First-principles data

When layered hexagonal (held flat) GaN with B on 12.5% of the cation sites (stress-free, one quasi-random Ga42B6N48 cell) is calculated with DFT (LDA) (remark: not checked against measurements), the lattice constant a is 3.144 angstrom and the unit-cell edge c is 5.004 angstrom.

We ran DFT-PBEsol on wurtzite AlN with 8.33% Mg and 8.33% Si on the cation sublattice ((0001) film at -1% biaxial strain, one quasi-random Al40Mg4Si4N48 cell) (remark: not checked against measurements) and found that its lattice constant a is 3.087 angstrom and its unit-cell edge c is 5.024 angstrom.

When vacancy-compensated Zr-doped Al0.75Sc0.25N in the layered hexagonal phase, kept flat, with 18.8% Zr and 6.25% vacancies per cation site (stress-free, one quasi-random Al24Sc12Zr9N48 cell) is calculated with DFT-PBEsol (remark: not checked against measurements), the lattice constant a is 3.497 angstrom and the unit-cell edge c is 4.391 angstrom.

We ran DFT-r2SCAN on wurtzite-type AlN with lutetium substituted on 16.7% of the cation sites ((0001) film at -1% biaxial strain, one quasi-random Al40Lu8N48 cell) (remark: not checked against measurements) and found that its lattice constant a is 3.179 angstrom and its unit-cell edge c is 5.097 angstrom.

We ran DFT (LDA) on rock salt Al0.75Sc0.25N with Be on 4.17% of the cation sites and O on 4.17% of the anion sites (stress-free, one quasi-random Al34Sc12Be2N46O2 cell) (remark: not checked against measurements) and found that its lattice constant a is 4.133 angstrom.

We ran DFT (LDA) on NaCl-type AlN with 25% Zn and 25% Hf substitution on the cation sublattice (stress-free, one quasi-random Al24Zn12Hf12N48 cell) (remark: not checked against measurements) and found that its lattice constant a is 4.238 angstrom.

We ran r2SCAN+rVV10 on layered hexagonal (held flat) Al0.75Sc0.25N with Y on 16.7% of the cation sites (clamped to the wurtzite phase's (0001) plane at -1% biaxial strain, one quasi-random Al28Sc12Y8N48 cell) (remark: not checked against measurements) and found that its lattice constant a is 3.318 angstrom and its unit-cell edge c is 4.687 angstrom.

When a random zinc-blende Cd0.75Zn0.25Te alloy is calculated with DFT-r2SCAN, the lattice constant a is 6.444 angstrom, the mean first-neighbor Cd-Te distance is 2.833 angstrom and the mean first-neighbor Te-Zn distance is 2.672 angstrom.

We ran r2SCAN+rVV10 on B-doped layered hexagonal GaN (4.17% of cation sites, layers held flat) (clamped to the wurtzite phase's (0001) plane at +1% biaxial strain, one quasi-random Ga46B2N48 cell) (remark: not checked against measurements) and found that its lattice constant a is 3.182 angstrom and its unit-cell edge c is 5.041 angstrom.

When Ga-doped layered hexagonal AlN (66.7% of cation sites, layers held flat) (stress-free, one quasi-random Ga32Al16N48 cell) is calculated with DFT (LDA), the lattice constant a is 3.277 angstrom and the unit-cell edge c is 4.486 angstrom.

We ran DFT (LDA) on rock salt Al0.75Sc0.25N with Be on 18.8% of the cation sites and compensating vacancies on 6.25% of the N sites (stress-free, one quasi-random Al27Sc12Be9N45 cell) (remark: not checked against measurements) and found that its lattice constant a is 4.132 angstrom.

When L12 LuPd3 is calculated with DFT-r2SCAN, the a is 4.049 angstrom. Experimentally, LuPd3 (Pm-3m) has a = 4.029 Å (diffraction).